{"compound": "defect chalcopyrite Ga2CdTe4", "method": "PBEsol0", "calculated smallest direct gap [eV]": 2.302}
{"compound": "trigonal AlCo3", "space_group": "P-3m1, trigonal", "system": "-3% [11-20] uniaxial strain, lateral dimensions fixed", "method": "MACE-MPA-0 (machine-learned potential)", "energy relative to the unstrained cell [meV/atom]": 9.935, "uniaxial stress, positive in tension [GPa]": -9.432}
{"compound": "orthorhombic Al3Ru2Ti3", "space_group": "Pmm2, orthorhombic", "method": "PET-OMat-S (machine-learned potential)", "volume [Å³/atom]": 15.1}
{"compound": "Fe3Si", "space_group": "Fm-3m", "method": "PBE", "density of states within about 0.2 eV of the Fermi level [states/eV per atom]": 0.756, "mean Fermi velocity [10⁵ m/s]": 2.565, "spin polarisation near the Fermi level [%]": -8.56, "largest spin moment on one atom [μB]": 2.525, "measured": "ordered moment = 1.2 μB (for Fe)"}
{"compound": "CoNiCu", "space_group": "Imm2", "system": "+3% biaxial strain in the (100) plane", "method": "PBEsol", "volume [Å³/atom]": 11.1}
{"compound": "monoclinic Ta6CN5", "space_group": "P2/m, monoclinic", "system": "at 3 GPa", "method": "PBEsol", "lattice constant a [Å]": 5.349, "lattice constant b [Å]": 3.106, "lattice constant c [Å]": 7.561, "density [g/cm³]": 15.44, "mean distance to the nearest neighbour [Å]": 2.168, "shortest distance from N to its first shell of neighbours [Å]": 2.172}
{"compound": "wolframite-type TaScO4", "space_group": "P2/c, monoclinic", "method": "r2SCAN+D3(BJ)", "formation energy [eV/atom]": -3.51}
{"compound": "monoclinic Ga7InSe4S4", "space_group": "Cm, monoclinic", "system": "+2% [010] uniaxial strain, lateral dimensions fixed", "method": "HSE06@PBE", "calculated band gap [eV]": 1.62}
{"compound": "cubic ZnBa2TeO6", "space_group": "Fm-3m, cubic", "system": "-1% (001) biaxial strain", "method": "PET-OMAD-S (machine-learned potential)", "volume [Å³/atom]": 13.6}
{"compound": "tetragonal NbTaS8", "space_group": "P422, tetragonal", "method": "r²SCAN", "volume [Å³/atom]": 18.9}
{"compound": "B20 CoGe", "space_group": "P213", "method": "PBEsol", "lattice constant a [Å]": 4.568, "density [g/cm³]": 9.166, "mean distance to the nearest neighbour [Å]": 2.361, "shortest distance from Co to another atom [Å]": 2.361, "measured": "a = 4.64 Å (295 K, powder X-ray diffraction); CoGe (Ni3Sn4 type, C2/m): density = 8.24 g/cm³ (pycnometric)"}
{"compound": "Pb2TiNbO6", "space_group": "P4/mmm", "method": "SevenNet-0 (machine-learned potential)", "lowest optical phonon at the zone centre (negative if imaginary) [cm⁻¹]": -60.64}
{"compound": "Si2GeO6", "space_group": "C222", "method": "MACE-MPA-0+D3(BJ) (machine-learned potential)", "volume [Å³/atom]": 14.6}
{"compound": "monoclinic In5Ag4Au3", "space_group": "Cm, monoclinic", "method": "PBEsol", "density of states within about 0.4 eV of the Fermi level [states/eV per atom]": 0.280}
{"compound": "triclinic VSr2SO6", "space_group": "P-1, triclinic", "method": "PBE+U", "formation energy [eV/atom]": -2.32}
{"compound": "monoclinic Ge3Si3N8", "space_group": "Pm, monoclinic", "system": "(001) biaxial strain, ε∥ = +2.25%, ε⊥ = 0", "method": "PBEsol", "hole mass (harmonic mean over directions) [m_e]": 1.188, "mean in-plane stress, positive in tension [GPa]": 10.55}
{"compound": "tetragonal VTiO4", "space_group": "I-4m2, tetragonal", "system": "Imm2 starting structure", "method": "PBEsol", "remark": "doubtful: it includes the strain energy of another functional's geometry", "energy relative to the P21/c structure [meV/atom]": 10.30}
{"compound": "tetragonal Ta3SbO10", "space_group": "P4mm, tetragonal", "system": "at 9 GPa", "method": "LDA", "calculated band gap [eV]": 1.71}
{"compound": "WCrB8", "space_group": "C2/m", "system": "+1.6% biaxial strain in the (010) plane", "method": "PBEsol", "longest distance from B to its first shell of neighbours [Å]": 2.321, "strain normal to the (010) plane [%]": -0.690}
{"compound": "monoclinic In4Te2SeS", "space_group": "Cm, monoclinic", "method": "PBE+D3(BJ)", "formation energy [eV/atom]": -0.38}
{"compound": "trigonal BiSb5Te6", "space_group": "P3m1, trigonal", "system": "(0001) biaxial strain, ε∥ = +2.4%, ε⊥ = 0", "method": "PET-OMAD-S+D3(BJ) (machine-learned potential)", "energy relative to the unstrained cell [meV/atom]": 10.02, "mean in-plane stress, positive in tension [GPa]": 2.089}
{"compound": "cubic Al4Sb3As", "space_group": "P-43m, cubic", "method": "HSE06", "calculated band gap [eV]": 1.38}
{"compound": "Al2PAs", "space_group": "P-4m2", "system": "+4.5% shear strain between [100] and [001]", "method": "PBE", "mean distance to the nearest neighbour [Å]": 2.402, "shortest distance from As to its first shell of neighbours [Å]": 2.441, "longest distance from As to its first shell of neighbours [Å]": 2.486}
{"compound": "hexagonal VNb4C2N3", "space_group": "P-6m2, hexagonal", "system": "uniaxial strain ε = -2.25% along [11-20]", "method": "PET-MAD-S 1.6 (machine-learned potential)", "volume [Å³/atom]": 10.6}
{"compound": "rhombohedral NiCoSi4", "space_group": "R-3m, rhombohedral", "system": "+1% (10-10) biaxial strain", "method": "PBE", "density of states within about 0.4 eV of the Fermi level [states/eV per atom]": 0.228, "energy relative to the unstrained cell [meV/atom]": 2.244, "mean in-plane stress, positive in tension [GPa]": 2.763}
{"compound": "SiGeN2O", "space_group": "Cc", "system": "-1% uniaxial strain along [100]", "method": "PET-MAD-S 1.6+D3(BJ) (machine-learned potential)", "energy relative to the unstrained cell [meV/atom]": 0.824, "uniaxial stress, positive in tension [GPa]": -2.085}
{"compound": "monoclinic Al2Ga2GeO8", "space_group": "Cm, monoclinic", "system": "+2% [001] uniaxial strain, lateral dimensions fixed", "method": "PBEsol", "calculated band gap [eV]": 2.79}
{"compound": "trigonal ZnMgO2", "space_group": "P3m1, trigonal", "method": "PBEsol", "volume [Å³/atom]": 11.9}
{"compound": "rhombohedral FeLaO3", "space_group": "R3m, rhombohedral", "method": "PBE", "volume [Å³/atom]": 12.4, "measured": "FeLaO3 (Pnma): volume = 12.10 Å³/atom (50 K, diffraction)"}
{"compound": "tetragonal SnCdO2", "space_group": "P4/nmm, tetragonal", "system": "at 1.5 GPa", "method": "rVV10", "change in volume [%]": -3.889}
{"compound": "Zn2SSe", "space_group": "P3m1", "system": "-2.25% uniaxial strain along [0001], other dimensions held", "method": "PET-OMat-S (machine-learned potential)", "energy relative to the unstrained cell [meV/atom]": 4.429, "uniaxial stress, positive in tension [GPa]": -2.886}
{"compound": "rhombohedral V2Ti5C2N5", "space_group": "R3m, rhombohedral", "system": "-3% (0001) biaxial strain", "method": "PBE", "strain normal to the (0001) plane [%]": 2.055}